## monoclinic ruthenium tetroxide (RuO₄) in C2/c, -1% biaxial strain in the (001) plane
PET-MAD-S 1.6+D3(BJ) (machine-learned potential) results
E_strain: 0.270 meV per atom
avg. in-plane stress (+ = tension): -0.286 GPa

## orthorhombic As₆GaIn₄Sc in Pmm2
PBEsol results
remark: doubtful: the gap is so narrow that the bands may be inverted
hole effective mass (harmonic mean over directions): 0.234 mₑ

## triclinic C₇H₅Br₂NO₂ in P1̄
LDA results
hole effective mass (harmonic mean over directions): 2.921 mₑ

## triclinic C₁₀H₁₄O₄Pt in P1̄, at 2 GPa
r2SCAN+D3(BJ) results
atomic volume: 8.2 A^3/atom
experimental value: C10H14O4Pt (P-1) at ambient pressure: volume = 9.54 Å³/atom (200 K, diffraction)

## monoclinic AgCu₄In₂Ni₅ in Cm
PBEsol results
mean density of states in a window of roughly ±0.4 eV centred on EF: 0.547 states/eV per atom

## monoclinic indium niobate, +1% uniaxial strain along [010]
PBEsol results
atomic volume: 12.1 A^3/atom
experimental value: unstrained InNbO4 (P2/c): volume = 11.96 Å³/atom (diffraction)

## tetragonal ClCuLaO₇Ta₂ in P4/mmm
HSE06 results
magnetic moment: 0.08 μB per atom

## rhombohedral N₅VZr₄ in R3̄m
PET-OMAD-S (machine-learned potential) results
incompressibility: 250 GPa

## Sc2ZrPd in P4/mmm
vdW-DF-cx results
incompressibility: 95 GPa

## cubic CrGa in Fd3̄m, on the lattice of CrAl
WC results
maximum site-projected spin moment: 1.606 μB

## orthorhombic O₆PbSnTi₂ in Amm2
PBEsol results
hole effective mass (harmonic mean over directions): 0.511 mₑ

## monoclinic BMnPb in P2₁/m
LDA results
mean density of states in a window of roughly ±0.2 eV centred on EF: 0.792 states/eV per atom
spin polarization P close to the Fermi level: -30.35 %
maximum site-projected spin moment: 3.020 μB